Formula & Symmetry & Case & Method & Remark & Result & experiment \\
\hline
monoclinic In3Ga2P2Sb3 & C2, no. 5 & +1.6% biaxial strain in the (010) plane & r²SCAN & without LO-TO splitting & highest zone-center phonon 324 cm⁻¹ & - \\
rhombohedral copper chromium diselenide (CuCrSe2) & R3m, no. 160 & - & LDA & - & density of states within about 0.2 eV of the Fermi level 0.206 states/eV per atom; mean Fermi velocity 1.914 10⁵ m/s; spin polarisation near the Fermi level 84.74 %; largest spin moment on one atom 2.774 μB & - \\
cubic Mn2CoGe & F-43m, no. 216 & -1% biaxial strain in the (001) plane & PBEsol & - & lowest optical phonon at the zone centre (negative if imaginary) 215.5 cm⁻¹ & - \\
tetragonal Cd2Zn3Te5 & I-4m2, no. 119 & - & SOGGA & - & elastic constant C13 40.01 GPa; elastic constant C33 64.61 GPa; elastic constant C44 25.17 GPa; Poisson's ratio (Hill average) 0.326; longitudinal speed of sound in a polycrystal 3.530 km/s; transverse speed of sound in a polycrystal 1.794 km/s & - \\
orthorhombic ZrBiSe & Immm, no. 71 & - & MS-PBEl & - & density of states within about 0.2 eV of the Fermi level 0.249 states/eV per atom & - \\
monoclinic hafnium dioxide (HfO2) & C2/m, no. 12 & - & r²SCAN & - & mean distance from the Hf site to its first shell of neighbours 2.069 Å & - \\
rhombohedral MgLa2FeO6 & R-3, no. 148 & - & r²SCAN & doubtful & volume 12 Å³ per atom & - \\
monoclinic In2GaAl2N5 & Cm, no. 8 & - & evGW@r²SCAN & - & theoretical band gap 2.5 eV & - \\
tetragonal molybdenum monoboride & - & - & PBEsol & - & density of states within about 0.2 eV of the Fermi level 0.333 states/eV per atom & - \\
tetragonal HfGeSe & P4/nmm, no. 129 & - & HISS & - & volume 19 Å³ per atom & volume 18.61 Å³/atom (diffraction) \\
rhombohedral TiNiSi4 & R-3m, no. 166 & - & PET-OMat-S (machine-learned potential) & - & shear modulus (Hill average) 64.20 GPa; Young's modulus (Hill average) 163.8 GPa; elastic constant C11 188.0 GPa; elastic constant C12 94.92 GPa; elastic constant C13 72.79 GPa; elastic constant C33 238.9 GPa & - \\
orthorhombic Cs2CuCl & Cmcm, no. 63 & - & PBEsol & - & formation energy -0.8 eV per atom & - \\
Ag2ZnSiO4 & I-42m & - & r²SCAN & - & density 6.055 g/cm³; mean distance to the nearest neighbour 1.860 Å; lattice constant a 4.324 Å; lattice constant c 10.95 Å; mean distance from the O site to its 4 nearest neighbours 2.081 Å & - \\
tetragonal Cu2CdSiSe4 & I-42m, no. 121 & - & PBEsol & - & lowest optical phonon at the zone centre (negative if imaginary) 43.40 cm⁻¹ & - \\
monoclinic SnSH2 & Cm, no. 8 & - & r²SCAN+rVV10 & doubtful: it relaxed to a cell whose proportions differ from the given one's by over 8% & theoretical smallest direct gap 2.839 eV & - \\
Ta5Pt & Cmmm & - & HSE06 & - & volume 17 Å³ per atom & - \\